crystal & symmetry & case & functional & volume [Å³ per atom] & measured \\
\hline
tetragonal NbNiRhAl₃ & I4/mmm & - & PET-OMat-S (machine-learned potential) & 14.2 & - \\
tetragonal barium triselenide & P4̄2₁m & +3.6% uniaxial strain along [100] & DFT-r2SCAN & 29.3 & unstrained BaSe3 (P-421m): volume = 28.15 Å³/atom (diffraction) \\
trigonal RbLiTiF₆ & P312 & - & PBEsol+U & 16.0 & - \\
Ta5Cu & P2/m & - & DFT-HSE06 & 17.2 & - \\
tetragonal MgZnO₂ & P4̄m2 & at 4.5 GPa & PET-OMAD-S (machine-learned potential) & 11.5 & - \\
tetragonal Hf₂PdPt₃ & P4mm & - & DFT-PBEsol & 16.8 & - \\
rhombohedral VB₃ & R3̄m & - & PET-OMAD-S (machine-learned potential) & 8.3 & - \\
D019 MoIr₃ & - & -0.75% biaxial strain in the (0001) plane & DFT-r2SCAN & 14.2 & unstrained MoIr3 (P63/mmc): volume = 14.29 Å³/atom (diffraction) \\
orthorhombic tantalum disilicide & Cmcm & - & r2SCAN-L & 15.1 & TaSi2 (P6422): volume = 14.47 Å³/atom (diffraction) \\
CaMg5P4 & P-3m1 & - & rSCAN & 20.3 & - \\
monoclinic GaAlS₂Se & Cm & - & DFT-HSE06 & 23.4 & - \\
Cu2TiCl6 & R3 & - & HSE06+D3(BJ) & 21.2 & - \\